When Lu5Ge3 (P63/mcm) is measured, a = 8.24, c = 6.17 Å (hexagonal). Lu$_{5}$Ge$_{3}$ [P6$_{3}$/mcm] was studied in vdW-DF-cx, where its unit cell dimension a equals 8.197 Å and its c lattice constant equals 6.117 Å.

In the lab, Cr3B4 (Immm) shows a = 2.949, b = 2.992 Å (powder, X-ray diffraction, on the paper's own axes). Within AM05, Cr$_{3}$B$_{4}$ [Immm] is found to have a unit cell dimension a of 2.919 Å, a b-axis length of 2.875 Å and a c lattice constant of 12.929 Å.

In the lab, MoPt (Pmma) shows a = 4.475, b = 2.729, c = 4.914 Å (on the paper's own axes). Within B3LYP, MoPt [Pmma] is found to have a unit cell dimension a of 4.509 Å, a b-axis length of 2.754 Å and a c lattice constant of 5.018 Å.

K$_{2}$AgIn$_{3}$Se$_{6}$ [C2/c] was studied in vdW-DF3-opt2, where its unit cell dimension a equals 11.702 Å, its b-axis length equals 11.700 Å, its c lattice constant equals 21.323 Å and its lattice parameter β equals 98.17 °.